| Crystal | Space group | expt. | Functional | Remark | Cell volume per atom [Å³/atom] |
|---|---|---|---|---|---|
| Ag₅Te₂Se | C2/c, #15 | - | DFT (PBEsol) | - | 24.6 |
| magnesium aluminum gallium telluride (Mg₂Al₃GaTe₈) | C2, #5 | - | DFT (PBEsol) | - | 31.8 |
| InGaAlB₂Sb₅ | Cm, #8 | - | DFT (PBEsol) | - | 25.0 |
| tin germanide (SnGe₂) | C2/m, #12 | - | DFT (PBEsol) | - | 26.6 |
| zirconium tungsten germanide (Zr₄WGe₃) | I4/mcm, #140 | - | DFT (PBEsol) | - | 18.0 |
| AuCu₂ intermetallic | I4₁/amd, #141 | - | DFT (PBEsol) | - | 13.3 |
| BaN₃Br | P2₁/m, #11 | - | DFT (r2SCAN) | - | 20.7 |
| RuPtCoAl₃ intermetallic | P4mm, #99 | - | SevenNet-0 (machine-learned potential) | - | 13.3 |
| hafnium manganese oxide (HfMnO₄) | P2/c, #13 | - | DFT (PBEsol) | not the ground state | 10.0 |
| gold bismuth sulfide (Au₅BiS₄) | P-1, #2 | - | DFT (r2SCAN) | - | 23.6 |
| AgRa2ReS2O4 | I4/mmm | - | DFT (PBEsol) | - | 19.3 |
| Eu2Zn3In | Cm | - | hybrid DFT (HSE06) | - | 25.1 |
| SrCaMg₄Ag₈ intermetallic | P4/mmm, #123 | - | PET-OMat-S (machine-learned potential) | - | 21.4 |
| GaTaO₄ (gallium tantalate) | C2/m, #12 | - | hybrid DFT (HSE06) | - | 12.5 |
| tetrataenite (FeNi) | - | volume = 11.49 Å³/atom (diffraction) | SevenNet-0 (machine-learned potential) | - | 11.3 |
| FeAu₅ intermetallic | C2/m, #12 | - | DFT (r2SCAN) | - | 16.9 |